formula; symmetry; case; theory; remark; result; experiment
CoRh; R-3m; (11-20)-oriented surface, 7.8 Å thick film; DFT (PBEsol); -; surface energy 2.58 J/m²; -
GaInS3; C2/m; (110)-oriented surface, 11.0 Å thick film; HSE06 hybrid DFT; -; calculated smallest direct gap 1.093 eV; bulk GaInS3 (P61): band gap = 2.73 eV (imaging spectroscopic ellipsometry)
InGaAlP3; Imm2; (010) surface, 9.9 Å film; PBE+D3(BJ); doubtful: it includes the strain energy of another functional's geometry; surface energy 0.99 J/m²; -
Heusler SnMnNi2; Fm-3m; (110)-oriented surface, 4.3 Å thick film; DFT (PBE); doubtful: differences from other cells or methods may come from unequal k-meshes, smearings or other settings; largest spin moment on one atom 3.719 μB; -
ZnMgSiO4; I2_12_12_1; Cd_Zn center, 1/4 substitution; DFT (PBEsol); -; "lattice constant a 6.532 Å; lattice constant b 6.945 Å; lattice constant c 7.184 Å; mean distance from the doped site to its 4 nearest neighbours 2.166 Å; change in volume per atom 2.687 %"; -
Hf2ZrS5Se; P3m1; -; DFT-LDA; -; "calculated widest gap near the Fermi level 0.468 eV; calculated gap between filled and empty levels 0.468 eV"; -
AlGaO3; R3m; (11-20)-oriented surface, 6.2 Å thick film; TPSS; -; electron affinity 4.25 eV; -
Pb2CGe; P6_3mc; (10-10)-oriented surface, 7.1 Å thick film; DFT (PBE); -; surface energy 0.35 J/m²; -
zinc-blende ZnSe; F-43m; (110)-oriented surface, 6.1 Å thick film; HSE06 hybrid DFT; -; electron affinity 3.42 eV; electron affinity = 4.12 eV ((110) face, photoemission ionisation energy minus band gap)
fcc La; -; (001)-oriented surface, 15.4 Å thick film; DFT (PBEsol); -; density of states within about 0.2 eV of the Fermi level 1.556 states/eV per atom; -
FeB-type TiSi; Pnma; neutral Ti vacancy, 32-atom cell, Si-rich; DFT (PBE); -; formation energy 1.71 eV; -
MgBC; P-6m2; (11-20)-oriented surface, 7.1 Å thick film; DFT (PBEsol); -; surface energy 1.76 J/m²; -
Ge3Si; P6_3mc; -; DFT (PBEsol); -; calculated smallest direct gap 0.196 eV; -
GeSi3; Pmma; P_Ge center, x_P = 12.5%; GFN1-xTB (tight binding); -; "calculated widest gap near the Fermi level 0.323 eV; calculated gap between filled and empty levels 0.000 eV"; -
NbTaLiNaO6; R3; -; DFT-LDA; doubtful; mean electron effective mass 1.05 electron masses; -
cubic perovskite AlYO3; -; -; r2SCAN+D3(BJ)-ATM; -; calculated band gap 3.42 eV; -
GeSiO4; P-42_1m; (100)-oriented surface, 6.5 Å thick film; rigid-ion Morse (force field); -; surface energy 1.90 J/m²; -
cinnabar HgTe; P3_121; (10-10)-oriented surface, 10.4 Å thick film; PBE+D3(BJ); -; calculated band gap 0.42 eV; bulk HgTe (F-43m): band gap = 0.0 eV (300 K)
InAgAu3; P3m1; (11-20)-oriented surface, 6.9 Å thick film; DFT-LDA; doubtful; density of states within about 0.2 eV of the Fermi level 0.405 states/eV per atom; -
VOCl; Pmmn; sheet, 1 layer; r2SCAN meta-GGA; -; largest spin moment on one atom 1.873 μB; -
AlGaTi2; Pmmm; (110)-oriented surface, 9.3 Å thick film; DFT (PBEsol); -; density of states within about 0.2 eV of the Fermi level 1.124 states/eV per atom; -
NbTaP2; Pc; (010)-oriented surface, 4.7 Å thick film; DFT (PBEsol); -; work function 4.67 eV; -
Cu6SeS5; P3m1; neutral S vacancy (site 1 of 5), 36-atom cell; vdW-DF-cx; -; density of states within about 0.4 eV of the Fermi level 0.402 states/eV per atom; -
VWO4; Cmmm; (100)-oriented surface, 6.6 Å thick film; DFT (PBE); -; work function 4.61 eV; -
MoSeTe; R3m; freestanding sheet, 5 monolayers; PBE+D3(BJ); doubtful; work function 3.39 eV; -
2H-CdI2; -; freestanding sheet, 4 monolayers; LAK; -; electron affinity 3.61 eV; -
ZnHg2SeTe2; I-4m2; -; PET-MAD-S 1.6 (machine-learned potential); -; bulk modulus 44 GPa; -
HfPdSi; Pnma; (001) surface, 15.0 Å film; DFT (PBEsol); -; surface energy 2.65 J/m²; -
Bi2MnSe2Te2; P1; V_Se^{0} center (next to 3 Bi), pure-element reservoirs, 28-atom supercell; PET-OMat-S (machine-learned potential); doubtful: it includes the strain energy of another functional's geometry; formation energy 1.54 eV; -
Co4ZrCaSi4; C2/m; -; MACE-MPA-0 (machine-learned potential); without LO-TO splitting; highest zone-center phonon frequency 396 cm⁻¹; -
LuLa3O6; Cm; -; SevenNet-l3i5 (machine-learned potential); doubtful: the cell is unstable against strain in DFT; bulk modulus 83 GPa; -
WK2Cl6; Fm-3m; V_K^{0} center, supercell size: 36 atoms; DFT (PBEsol); -; density of states within about 0.4 eV of the Fermi level 0.707 states/eV per atom; -